First-principles data

Compound  Space group  experiment  Functional  Remark  Formation energy per atom [eV per atom]
monoclinic NiP2  -  formation enthalpy -129.3 kJ/mol (298 K, relative to white phosphorus)  r2SCAN0  -  -0.48
AlOCl  Pmmn  formation enthalpy -794.8 kJ/mol (powder, 298 K, solution calorimetry)  revPBE  it relaxed far from the starting structure  -2.22
BiCsGeS4  P2_1/c  -  optB88-vdW  -  -0.74
B2 ZnTm  -  -  r2SCAN+D4  -  -0.39
LuCd4O10B3  Cm  -  HSE06  -  -2.10
chalcopyrite CuInSe2  I-42d  formation enthalpy -200 kJ/mol  SCAN  -  -0.50
D024 Pd3Hf  -  formation enthalpy -354 kJ/mol, or -0.9172 eV/atom (powder, direct synthesis calorimetry)  optB88-vdW  -  -0.88
CuLaOSe  P4/nmm  -  PBE0  -  -2.23
Th7Rh3  P63mc  formation enthalpy -757.3 kJ/mol (hexagonal, 298 K)  MS2  -  -0.52
CsCl-type CuSc  -  -  AM05  -  -0.25
ZrCuCsS3  Cmcm  -  HSE06+D3  -  -1.50
tetragonal TiBaO3  -  formation enthalpy -1660 kJ/mol (298 K, Barin's thermochemical tables)  PBE  -  -3.10
matlockite-type LaOCl  -  formation enthalpy -243.9 kcal/mol (298 K)  PBE0  -  -3.37
B11 AuTi  -  -  BLYP  -  -0.45
chalcopyrite SnCdAs2  I-42d  formation enthalpy -60.7 kJ/mol  r²SCAN  -  -0.20
rock-salt TaC  Fm-3m  formation enthalpy -144.1 kJ/mol, or -0.7467 eV/atom (298 K)  revPBE+D3  -  -0.68
Fe2Ca2O5  Pnma  formation enthalpy -511.3 kcal/mol (298 K)  vdW-DF-cx  -  -2.21
Ba2YInTe5  Cmc21  -  revTPSS  -  -1.40
rocksalt NaI  -  formation enthalpy -288 kJ/mol (298 K)  r²SCAN  -  -1.48
L21 TiRu2Ge  -  -  PBE  -  -0.68
B11 AgZr  -  -  HSE06  -  -0.12
pyrite-type OsSe2  -  formation enthalpy -120.1 kJ/mol (cubic, 298 K)  rVV10  -  -0.12
Sn7Ru3  Im-3m  -  BEEF-vdW  -  -0.15
eta-TiNi3  P63/mmc  formation enthalpy -0.3609 eV/atom (hexagonal, 298 K)  PBE0  -  -0.42